1. ScPtNiGa in #186: r²SCAN volume 15.7 A^3/atom
2. V₂Al₃ in #63: PET-MAD-S 1.6 (machine-learned potential) volume 14.5 A^3/atom
3. Au₈In in #139: r2SCAN+rVV10+SOC volume 17.4 A^3/atom
4. ScBi₃O₆ in #14: r²SCAN volume 14.6 A^3/atom
5. Sb2S3 in P-1: HSE06+D3 volume 28.9 A^3/atom [observed: Sb2S3 (Pnma): volume = 24.16 Å³/atom (diffraction)]
6. Sr₂CaMg₃ in #123: GGA-PBEsol volume 33.6 A^3/atom
7. TaNbMoMn in #216: r²SCAN volume 15.5 A^3/atom
8. InGaCuO4 in Cm: GGA-PBEsol volume 11.6 A^3/atom